Simulation summary

compound; symmetry; system; observed; method; remark; result
ordered Si0.5Ge0.5; P63/mmc; -; -; r2SCAN; -; "density of states within about 0.2 eV of the Fermi level 0.337 states/eV per atom; mean Fermi velocity 11.83 10⁵ m/s; energy relative to the P3m1 structure 447.9 meV/atom"
Sn3Ti3S2O2; C2; -; -; PBE; -; "density of states within about 0.2 eV of the Fermi level 0.604 states/eV per atom; spin polarisation near the Fermi level -7.16 %; largest spin moment on one atom 0.526 μB"
BiVTe4; P-6m2; -; -; PBE; -; "density of states within about 0.2 eV of the Fermi level 0.537 states/eV per atom; spin polarisation near the Fermi level -19.98 %; largest spin moment on one atom 1.230 μB"
Al2CuCo2; P3m1; -; -; PBE; doubtful; density of states within about 0.2 eV of the Fermi level 0.759 states/eV per atom
NbMoS4; P-6m2; +0.75% uniaxial strain along [11-20]; -; rev-vdW-DF2; -; "density of states within about 0.2 eV of the Fermi level 0.445 states/eV per atom; energy relative to the unstrained cell 0.600 meV/atom; uniaxial stress, positive in tension 1.301 GPa"
tungsten; Im-3m; -; shear modulus = 150 GPa, Young's modulus = 410 GPa (bcc), C11 = 512.6 GPa (single crystal, 293 K, ultrasonic), C12 = 205 GPa (cubic, single crystal, 298 K, adiabatic); r2SCAN; -; "density of states within about 0.2 eV of the Fermi level 0.393 states/eV per atom; mean Fermi velocity 8.689 10⁵ m/s; shear modulus (Hill average) 159.9 GPa; Young's modulus (Hill average) 411.3 GPa; elastic constant C11 552.6 GPa; elastic constant C12 204.7 GPa"
Cd4Pt; Ccce; -; -; LDA; -; density of states within about 0.2 eV of the Fermi level 0.392 states/eV per atom
AgLiO; P63/mmc; -; -; PBE; doubtful; density of states within about 0.2 eV of the Fermi level 0.138 states/eV per atom
MoAg; Cmmm; -; -; PBEsol; -; "density of states within about 0.2 eV of the Fermi level 0.671 states/eV per atom; shear modulus (Hill average) 58.02 GPa; Young's modulus (Hill average) 158.4 GPa"
NiCo4Ge; P-6m2; pressurized to 7.5 GPa; -; r2SCAN; -; "density of states within about 0.2 eV of the Fermi level 0.931 states/eV per atom; spin polarisation near the Fermi level -63.40 %; largest spin moment on one atom 1.871 μB"
RuWO4; Cmmm; -; -; PW91; -; density of states within about 0.2 eV of the Fermi level 0.473 states/eV per atom
ordered AuAl0.5Ga0.5SeTe; -; nanosheet, fixed In2AlGaSe2Te2 cell; -; PBEsol; -; density of states within about 0.2 eV of the Fermi level 0.475 states/eV per atom
HfTaNbN3; I4mm; -; -; PBE; -; density of states within about 0.2 eV of the Fermi level 0.348 states/eV per atom
NiPt2Fe; P4/mmm; -; -; revPBE; -; "density of states within about 0.2 eV of the Fermi level 0.793 states/eV per atom; mean Fermi velocity 3.733 10⁵ m/s; spin polarisation near the Fermi level -53.57 %; largest spin moment on one atom 3.183 μB"
rocksalt cadmium telluride; -; -; -; PBEsol; -; "density of states within about 0.2 eV of the Fermi level 0.442 states/eV per atom; mean Fermi velocity 5.690 10⁵ m/s"
anti-NiAs-type niobium nitride; -; (0001) biaxial strain, ε = +2%; -; r2SCAN; -; "density of states within about 0.2 eV of the Fermi level 0.200 states/eV per atom; mean Fermi velocity 4.677 10⁵ m/s; energy relative to the unstrained cell 18.82 meV/atom; mean in-plane stress, positive in tension 13.93 GPa"
Ta3ZrSi4; Pm; +5.4% shear deformation between [001] and [010]; -; PBEsol; -; "density of states within about 0.2 eV of the Fermi level 0.473 states/eV per atom; energy relative to the unstrained cell 20.15 meV/atom; shear stress 7.741 GPa"
NiCo2Pt; P3m1; -1.6% [1-100] uniaxial strain; -; PBEsol; -; "density of states within about 0.2 eV of the Fermi level 0.874 states/eV per atom; mean Fermi velocity 3.580 10⁵ m/s; spin polarisation near the Fermi level -59.71 %; largest spin moment on one atom 1.744 μB; energy relative to the unstrained cell 3.240 meV/atom; uniaxial stress, positive in tension -5.426 GPa"
gold; Fm-3m; -; C11 = 201.6 GPa (single crystal, 0 K), C12 = 157 GPa (single crystal, 298 K, adiabatic), C44 = 42 GPa (fcc); RPBE+D3; -; "density of states within about 0.2 eV of the Fermi level 0.293 states/eV per atom; mean Fermi velocity 13.32 10⁵ m/s; elastic constant C11 109.6 GPa; elastic constant C12 114.7 GPa; elastic constant C44 21.64 GPa"
NiTi3Si4; Pm; (001) biaxial strain, ε = +1.5%; -; PBEsol; -; "density of states within about 0.2 eV of the Fermi level 0.492 states/eV per atom; energy relative to the unstrained cell 2.428 meV/atom; mean in-plane stress, positive in tension 1.822 GPa"
PbZnAg4La2; R-3m; fixed La2Ag4ZnGa cell; -; PBE; -; density of states within about 0.2 eV of the Fermi level 0.457 states/eV per atom
NbWMoSi6; Imm2; at 4 GPa; -; PBE; -; density of states within about 0.2 eV of the Fermi level 0.251 states/eV per atom
MoRuNb; P3m1; -; -; revPBE; -; "density of states within about 0.2 eV of the Fermi level 1.286 states/eV per atom; mean Fermi velocity 3.627 10⁵ m/s"
SiPb; I-4m2; -; -; PBEsol; -; "density of states within about 0.2 eV of the Fermi level 0.459 states/eV per atom; mean Fermi velocity 12.04 10⁵ m/s"